SCAN0 run on orthorhombic Li₂SiS₃ in Cmc2₁, orthorhombic finished: calculated minimum direct energy gap = 5.350 eV
mBEEF run on trigonal SnS in P3m1, trigonal, +1.5% equibiaxial strain in (0001), other strain components zero finished: calculated minimum direct energy gap = 1.648 eV [experiment: unstrained SnS (Pnma): smallest direct gap = 1.23 eV (20 K, photoreflectance)]
HSE06 run on trigonal Na₂PdC₂ in P3̄m1, trigonal, -3.6% [0001] uniaxial strain, lateral dimensions fixed finished: calculated minimum direct energy gap = 1.491 eV, strain-induced change in total energy = 29.08 meV/atom, σ (uniaxial, tension positive) = -15.22 GPa [experiment: unstrained Na2PdC2 (P-3m1): smallest direct gap = 2.09 eV (powder, diffuse reflectance)]
DSH run on rhombohedral CsSbSe₂ in R3m, rhombohedral finished: calculated minimum direct energy gap = 1.724 eV